Simulation summary

ordered WS0.25Se1.75 (space group Pm) (+1% (001) biaxial strain) was studied in GFN1-xTB (tight binding), where its hole mass (harmonic mean over directions) equals 0.724 m_e, its energy relative to the unstrained cell equals 2.352 meV/atom and its mean in-plane stress, positive in tension equals 1.991 GPa.

ordered Hf0.25Ti0.75GeSi (space group C2) was studied in DFT (PBEsol), where its density of states within about 0.4 eV of the Fermi level equals 0.353 states/eV per atom.

ordered Sn0.5Si0.5O2 (space group P2_1) (at p = 4.5 GPa) was studied in RPBE+D3, where its mean electron mass equals 0.49 m_e.

Within DFT (PBEsol), Pb2HfTiO6 (space group P4mm) (+1% biaxial strain in the (001) plane) is found to have a volume of 13 Å³/atom.

Within DFT (PBE), a freestanding sheet of ordered SnSe0.5S1.5 (biaxially strained in plane by +0.75%) is found to have an ionization energy of 6.6 eV.

ordered W0.5Mo0.5O3 (space group P4mm) was studied in r2SCAN meta-GGA, where its energy of formation equals -2.2 eV/atom.

Bi2CdS4 (space group I-42d) (at 6 GPa) was studied in DFT-LDA, where its volume equals 20 Å³/atom.

Sc2Ge2Te5 (space group P-3m1) (+0.5% (11-20) biaxial strain) was studied in rev-vdW-DF2, where its calculated band gap equals 0.7 eV.

BAl2N3 (space group P3m1) (at p = 6 GPa) was studied in DFT (PBEsol), where its volume equals 9 Å³/atom.

Within r2SCAN meta-GGA, Sn4TiS9Se (space group P3m1) is found to have a hole mass (harmonic mean over directions) of 0.214 m_e.

Fe (elemental iron) (space group Fm-3m) was studied in DFT (PBE) (remark: doubtful), where its elastic constant C44 equals 246.1 GPa, its Poisson's ratio (Hill average) equals 0.244, its longitudinal speed of sound in a polycrystal equals 7.585 km/s, its transverse speed of sound in a polycrystal equals 4.415 km/s and its elastic Debye temperature equals 669.8 K. When Fe (Im-3m) is measured, the Poisson's ratio is 0.29 (polycrystal, 295 K). When Fe (phase not stated) is measured, the longitudinal speed of sound is 5950 m/s (polycrystal, 293 K, isotropic, unbounded solid). When Fe (α, Im-3m) is measured, the transverse speed of sound is 3.24 km/s (298 K) and the Debye temperature is 470 K (bulk).

Within PET-OMat-S (machine-learned potential), Cr2CN (space group P-6m2) is found to have a volume of 8 Å³/atom.

Within DFT (PBE), D022 titanium trialuminide (space group I4/mmm) is found to have a density of states within about 0.2 eV of the Fermi level of 0.446 states/eV per atom, a mean Fermi velocity of 4.546 10⁵ m/s, a Drude plasma energy (mean over directions) of 4.205 eV, a Drude plasma energy (in the basal plane) of 4.314 eV, a Drude plasma energy (along c) of 3.979 eV and a resistivity times mean free path, ρλ (mean over directions) of 14.43 10⁻¹⁶ Ω m².

Within PET-MAD-S 1.6+D3(BJ) (machine-learned potential), CdGeI4 (space group Pm) is found to have a volume of 36 Å³/atom.

Within DFT (PBE), In2Ag (space group I4/mmm) (at p = 2 GPa) is found to have a density of states within about 0.2 eV of the Fermi level of 0.425 states/eV per atom and a mean Fermi velocity of 11.59 10⁵ m/s.

Within revPBE, bcc cobalt metal is found to have a volume of 11 Å³/atom. When Co (Fm-3m) is measured, the volume is 11.13 Å³/atom (291 K, diffraction).